Computed values

| formula | symmetry | case | functional | remark | result | measured |
|---|---|---|---|---|---|---|
| InPtZrLi | No. 216 | biaxial ε$_∥$ = +1%, (001) plane | MACE-MPA-0 (machine-learned potential) | - | E$_{strain}$ 1.839 meV per atom; mean in-plane stress (negative in compression) 1.689 GPa | - |
| ordered BaPdSi$_{0.5}$Ge$_{2.5}$ | No. 38 | - | DFT (r2SCAN) | - | lowest zone-center optical phonon frequency (negative if imaginary) 80.56 cm-1 | - |
| InVO$_3$ | No. 148 | - | MS-B86bl | - | computed band gap E$_g$ 0.39 eV | - |
| YBiS2Se | P2/m | - | HSE06+D3(BJ) | - | computed band gap E$_g$ 1.81 eV | - |
| CdCaSrAsSb | No. 36 | - | DFT (r2SCAN) | - | lowest zone-center optical phonon frequency (negative if imaginary) 50.95 cm-1 | - |
| MgV2O6 | C2/m | - | DFT (PBEsol) | - | B$_0$ 39 GPa | - |
| GeP | No. 160 | - | rVV10 | - | DOS near E$_F$ (about ±0.2 eV) 0.071 states/eV per atom | - |
| CdCs$_2$S$_2$ | No. 72 | - | DFT (PBEsol) | - | enthalpy of formation -1.04 eV atom⁻¹ | - |
| In$_2$Rh$_3$Nb | No. 123 | - | LAK | doubtful: it includes the strain energy of another functional's geometry | enthalpy of formation -0.43 eV atom⁻¹ | - |
| Bi$_2$Sn$_2$Te$_5$ | No. 8 | - | DFT (r2SCAN) | - | enthalpy of formation -0.22 eV atom⁻¹ | - |
| CaKBr$_3$ | No. 148 | - | DFT (r2SCAN) | - | computed band gap E$_g$ 5.44 eV | - |
| Al$_5$Sb$_3$Se$_3$ | No. 25 | lattice fixed to that of Al$_5$As$_3$Se$_3$ | HLE16 | - | computed smallest direct gap 1.175 eV | - |
| AlGa$_2$P$_2$As | No. 119 | biaxial ε$_∥$ = -0.75%, (001) plane | GFN1-xTB (tight binding) | - | E$_{strain}$ 0.798 meV per atom; mean in-plane stress (negative in compression) -0.765 GPa | - |
| MgSiF$_6$ | No. 225 | - | DFT (r2SCAN) | - | static dielectric constant ε$_0$ 4.2 | - |
| AlFrS$_2$ | No. 15 | - | PET-MAD-S 1.6+D3(BJ) (machine-learned potential) | - | B$_0$ 19 GPa | - |
| K$_4$H$_2$SeSI$_2$ | No. 6 | - | TM | - | CBM effective mass 0.36 mₑ | - |
| Zn$_5$MgSe$_6$ | No. 156 | - | r2SCAN+D3(BJ) | - | CBM effective mass 0.14 mₑ | - |
| ordered Ba$_2$ZnSb$_{1.5}$P$_{0.5}$ | No. 8 | - | DFT (r2SCAN) | - | computed smallest direct gap 0.826 eV | - |
| BeCN2 | I-4m2 | - | DFT (PBEsol) | - | static dielectric constant ε$_0$ 6.5 | - |
| sphalerite-type CdTe | - | - | DFT (PBEsol) | without LO-TO splitting | highest optical phonon frequency at Γ 142 cm-1 | highest zone-centre phonon = 141 cm⁻¹ (Raman scattering) |
| Si$_2$Ge$_3$C | No. 44 | - | SevenNet-l3i5 (machine-learned potential) | doubtful: it relaxed to a cell whose proportions differ from the given one's by over 8% | enthalpy of formation 0.33 eV atom⁻¹ | - |
| MoLuO$_4$Cl | No. 2 | - | DFT (PBEsol) | without LO-TO splitting | highest optical phonon frequency at Γ 953 cm-1 | - |
| TlRb$_2$NaF$_6$ | No. 148 | biaxial ε$_∥$ = -1.5%, (0001) plane | PET-OMAD-S (machine-learned potential) | - | E$_{strain}$ 1.381 meV per atom; mean in-plane stress (negative in compression) -0.852 GPa | - |
| IrBa$_2$O$_4$ | No. 139 | uniaxially strained by -0.5% along [110] | hybrid DFT (HSE06) | - | computed band gap E$_g$ 0.00 eV | IrBa2O4 (I4/mmm): band gap = 0.11 eV (film, 295 K, optical absorption edge) |
| Sr2ZnO2Cl2 | I4/mmm | - | BLYP | - | B$_0$ 45 GPa | - |
| Pt$_2$Nb | No. 71 | uniaxially strained by +3% along [010], zero transverse strain | HISS | - | computed band gap E$_g$ 0.00 eV | - |
| CuLa | No. 63 | - | SevenNet-0 (machine-learned potential) | doubtful: it relaxed to a cell whose proportions differ from the given one's by over 8% | volume 25.0 Å^3/atom | - |
| Ti$_3$La$_4$O$_{12}$ | No. 148 | biaxial ε$_∥$ = +0.75%, (0001) plane | DFT (PBEsol) | - | E$_{strain}$ 1.434 meV per atom; mean in-plane stress (negative in compression) 2.525 GPa | - |
| AlAgSiSe$_4$ | No. 82 | - | optB86b-vdW | - | volume 25.1 Å^3/atom | - |
| ordered Cd$_{0.25}$Zn$_{0.75}$Se | No. 215 | - | PBEsol on HSE06 bands + spin-orbit coupling | - | electron mobility (directional average, 300 K) 733.5 cm2/V·s; hole mobility μ$_h$ at 300 K (averaged over directions) 53.63 cm2/V·s | - |
| Ag$_2$GeTe$_2$S | No. 36 | - | mBJ | - | computed smallest direct gap 0.693 eV | - |
| Pt$_2$TiSe$_5$Te | No. 8 | under an applied pressure of 1.5 GPa | rVV10 | - | DOS near E$_F$ (about ±0.2 eV) 0.225 states/eV per atom | - |